Compound & Space group & Case & measured & Method & Remark & Result \\
\hline
3R-molybdenum disulfide & R3m & strained +4.5% in shear between [11$\bar{2}$0] and [0001] & unstrained MoS2 (2H, P63/mmc): hole mass = 0.8 m_e (in the basal plane, 20 K, ARPES) & GFN1-xTB (tight binding) & doubtful: it relaxed to a cell whose proportions differ from the given one's by over 8% & harmonic mean of the directional hole effective masses 0.986 m₀; elastic strain energy 1.020 meV/atom; tangential stress 0.408 GPa \\
tetragonal Ag$_{2}$MgSiO$_{4}$ & I$\bar{4}$ & - & - & optB88-vdW & doubtful & harmonic mean of the directional hole effective masses 2.396 m₀ \\
C7H7ClN2S & P-1 & at 2 GPa & - & r²SCAN+D4 & doubtful & harmonic mean of the directional hole effective masses 2.574 m₀ \\
cubic BaSrYFeO$_{6}$ & F$\bar{4}$3m & - & - & WC & doubtful: the gap is so narrow that the bands may be inverted & harmonic mean of the directional hole effective masses 1.325 m₀ \\
C12H16NiO2Se8 & P-1 & - & - & HISS & doubtful & harmonic mean of the directional hole effective masses 1.625 m₀ \\
orthorhombic GaAl$_{6}$P$_{2}$As$_{5}$ & Imm2 & - & - & DFT (r2SCAN) & - & harmonic mean of the directional hole effective masses 0.311 m₀ \\
CaBi2HfO6 & P-6m2 & - & - & DFT (PBEsol) & doubtful: two programs disagree under PBEsol & harmonic mean of the directional hole effective masses 1.715 m₀ \\
monoclinic S$_{2}$As$_{2}$O$_{9}$ & P2$_{1}$/c & 0.5 GPa & - & LMBJ & doubtful & harmonic mean of the directional hole effective masses 2.622 m₀ \\
monoclinic Si$_{4}$GeSSe$_{9}$ & Cm & - & - & AK13 & - & harmonic mean of the directional hole effective masses 0.568 m₀ \\
tetragonal CuGaSiTe$_{4}$ & I$\bar{4}$ & - & - & DFT (PBEsol) & - & harmonic mean of the directional hole effective masses 0.214 m₀; G$_{VRH}$ 21.14 GPa; Hill-averaged Young's modulus 52.95 GPa; elastic stiffness c11 55.61 GPa; elastic stiffness c12 18.91 GPa \\
rhombohedral CdGeCl$_{6}$ & R$\bar{3}$ & in the CdSnCl$_{6}$ lattice & - & optB86b-vdW & doubtful & harmonic mean of the directional hole effective masses 2.169 m₀ \\
NaAuCl4 & C2/c & - & - & SCAN & doubtful & harmonic mean of the directional hole effective masses 2.295 m₀ \\
trigonal Sr$_{2}$CdZnO$_{2}$S$_{2}$ & P3m1 & - & - & rVV10 & - & harmonic mean of the directional hole effective masses 0.562 m₀; G$_{VRH}$ 27.59 GPa; Hill-averaged Young's modulus 72.35 GPa; elastic stiffness c11 105.3 GPa; elastic stiffness c12 48.94 GPa \\
PSF3 & Pmn21 & at 2 GPa & - & r²SCAN+D3(BJ) & - & harmonic mean of the directional hole effective masses 1.631 m₀ \\
As2O3 & R3m & -2% uniaxial strain along [1-100] & - & r²SCAN+D3(BJ) & - & harmonic mean of the directional hole effective masses 1.138 m₀; elastic strain energy 2.978 meV/atom; uniaxial stress (+ tensile, − compressive) -2.621 GPa \\
triclinic CuMnO$_{2}$ & P$\bar{1}$ & uniaxial strain ε = +1% along [100] & unstrained CuMnO2 (triclinic, magnetically ordered, P-1): ordered moment = 3.05 μB (powder, for Mn, earlier neutron diffraction) & vdW-DF2 & - & harmonic mean of the directional hole effective masses 1.841 m₀; max. atomic spin moment m$_{s}$ 3.491 μ_B \\
gray selenium & - & uniaxial strain ε = +4.5% along [11$\bar{2}$0] & unstrained Se (trigonal, P3121): hole mass = 1.4 m_e (density-of-states) & MS2 & - & harmonic mean of the directional hole effective masses 0.448 m₀ \\
KTaO2 & R3m & - & - & DFT (r2SCAN) & - & harmonic mean of the directional hole effective masses 0.550 m₀ \\
hexagonal BaPdS$_{3}$ & P6$_{3}$/mmc & - & - & DFT (r2SCAN) & - & harmonic mean of the directional hole effective masses 0.744 m₀ \\
Mg3Cd3S4Se2 & P3m1 & +1.5% biaxial strain in the (0001) plane & - & PBEsol+D3 & - & harmonic mean of the directional hole effective masses 0.485 m₀ \\
cubic Rb$_{2}$NaNF$_{6}$ & Fm$\bar{3}$m & - & - & r²SCAN+rVV10 & doubtful & harmonic mean of the directional hole effective masses 6.648 m₀ \\
tetragonal HgZn$_{3}$Se$_{4}$ & P$\bar{4}$m2 & - & - & SCAN+rVV10 & - & harmonic mean of the directional hole effective masses 0.198 m₀ \\
ZnPb4SeTe4 & Imm2 & - & - & DFT (r2SCAN) & - & harmonic mean of the directional hole effective masses 0.503 m₀ \\
tetragonal Zn$_{4}$O$_{3}$S & I$\bar{4}$2m & uniaxial strain ε = +0.8% along [110] & - & optB88-vdW & - & harmonic mean of the directional hole effective masses 0.435 m₀ \\